{"compound": "TlHCl2", "space_group": "P21/m", "system": "sheet, 3 layers", "method": "DFT-LDA", "CBM depth below vacuum [eV]": 3.51}
{"compound": "ordered Hf₀.₅Ti₀.₅S₀.₂₅Se₁.₇₅", "space_group": "P3m1", "system": "neutral sulfur-on-selenium antisite defect (site 5 of 7), 36-atom cell, μi = μi(pure element)", "method": "PET-OMAD-S (machine-learned potential)", "remark": "doubtful: it includes the strain energy of another functional's geometry", "energy of formation [eV]": -0.42}
{"compound": "Ag₄Al₇", "space_group": "P1", "method": "r2SCAN+rVV10", "near-Fermi-level density of states (DOS, window half-width ≈ 0.4 eV) [states/eV per atom]": 0.301}
{"compound": "AlB2-type NbB2", "space_group": "P6/mmm", "system": "neutral C interstitial, 24-atom cell", "method": "AM05", "near-Fermi-level density of states (DOS, window half-width ≈ 0.4 eV) [states/eV per atom]": 0.298}
{"compound": "KCrS₂O₈", "space_group": "P3̄", "method": "HISS", "calculated largest energy gap near the Fermi level [eV]": 6.321, "calculated energy of the lowest unoccupied state relative to the highest occupied state [eV]": 6.321, "largest single-site spin moment (m_max) [μ_B]": 2.614}
{"compound": "K₂CaBr₄", "space_group": "C2/m", "method": "DFT-LDA", "isotropic aggregate VS [km/s]": 1.718, "Debye temperature ΘD from the average sound velocity [K]": 183.2}
{"compound": "epsilon-FeSi-type NiSi", "method": "HISS", "near-Fermi-level density of states (DOS, window half-width ≈ 0.4 eV) [states/eV per atom]": 0.228}
{"compound": "ZnAs₂", "space_group": "P4₃2₁2", "system": "aluminum on the zinc site, site fraction 1/16", "method": "DFT (PBEsol)", "substitutional energy [eV]": 0.29}
{"compound": "BaRuIrGe₂", "space_group": "I4̄m2", "method": "HSE06 hybrid DFT", "near-Fermi-level density of states (DOS, window half-width ≈ 0.4 eV) [states/eV per atom]": 0.312}
{"compound": "GaPSe3Te", "space_group": "P1", "system": "Al substituting for Ga, 1 in 6", "method": "DD-r2SCANH", "calculated largest energy gap near the Fermi level [eV]": 1.899, "calculated energy of the lowest unoccupied state relative to the highest occupied state [eV]": 1.899}
{"compound": "CoNi5", "space_group": "Cmmm", "method": "GAM", "near-Fermi-level density of states (DOS, window half-width ≈ 0.4 eV) [states/eV per atom]": 1.343, "spin polarisation in the vicinity of the Fermi level [%]": -79.48, "largest single-site spin moment (m_max) [μ_B]": 1.925}
{"compound": "CuSbS(010) slab", "space_group": "Pnma", "system": "7.9-Å-thick slab", "method": "r2SCAN+D3(BJ)", "remark": "doubtful", "vacuum work function [eV]": 4.92}
{"compound": "Nb2W2Mo3", "space_group": "C2/m", "method": "OFR2", "remark": "doubtful: it includes the strain energy of another functional's geometry", "ΔHf [eV/atom]": -0.08}
{"compound": "Sr2Au3Ga6", "space_group": "P-62m", "system": "(10-10) surface, 13.6 Å film", "method": "AM05", "remark": "doubtful: it includes the strain energy of another functional's geometry", "surface energy σ [J m-2]": 0.89}
{"compound": "γ-CsPbI₃", "space_group": "Pnma", "experimental value": "formation enthalpy -538.9 kJ/mol, or -1.117 eV/atom (solution calorimetry in DMSO)", "method": "r2SCAN meta-GGA", "ΔHf [eV/atom]": -1.36}
{"compound": "SrAuZnGa₂", "space_group": "I4̄m2", "system": "neutral gold monovacancy, calculated in a cell of 25 atoms", "method": "r2SCAN meta-GGA", "average displacement of first-nearest-neighbor atoms away from the defect site [Å]": -0.053, "largest host-atom relaxation distance [Å]": 0.191}
{"compound": "Ba₂YO₃F", "space_group": "P4/nmm", "method": "SevenNet-0 (machine-learned potential)", "V/N [Å³/atom]": 19.4}
{"compound": "Pd₂Cu₇", "space_group": "P3̄1m", "method": "TM", "remark": "doubtful: it includes the strain energy of another functional's geometry", "ΔHf [eV/atom]": -0.04}
{"compound": "BaAlSnH", "space_group": "P3m1", "system": "neutral tin monovacancy, 36-atom cell, μi = μi(pure element)", "method": "DFT-LDA", "remark": "doubtful: it includes the strain energy of another functional's geometry", "energy of formation [eV]": 2.89}
{"compound": "Sr2Pt2InSn3", "space_group": "Cm", "system": "(010) surface, 6.6 Å film", "method": "DFT (PBEsol)", "surface energy σ [J m-2]": 0.96}
{"compound": "MgTi₂Pt₂CuZn₂", "space_group": "P4̄m2", "system": "neutral zinc-on-titanium antisite defect, calculated in a cell of 32 atoms", "method": "r2SCAN meta-GGA", "average displacement of first-nearest-neighbor atoms away from the defect site [Å]": -0.010, "largest host-atom relaxation distance [Å]": 0.216}
{"compound": "Pd₂AgCu₅", "space_group": "I4/mmm", "system": "gallium on the copper site (next to 2 Ag, 6 Cu and 4 Pd), site fraction 1/20", "method": "r2SCAN meta-GGA", "lattice parameter along the a axis [Å]": 5.408, "unit-cell parameter c [Å]": 7.221, "mean dopant–neighbour distance over the 12 closest atoms [Å]": 2.669, "ΔV/V (per-atom volumes) [%]": 0.636}
{"compound": "BaCdOPo", "space_group": "P63mc", "system": "(11-20) surface, 6.7 Å film", "method": "DFT (PBEsol)", "surface energy σ [J m-2]": 0.37}
{"compound": "La₃BiO", "space_group": "R3̄m", "system": "carbon on the oxygen site, site fraction 1/7", "method": "SevenNet-l3i5 (machine-learned potential)", "substitutional energy [eV]": 4.35}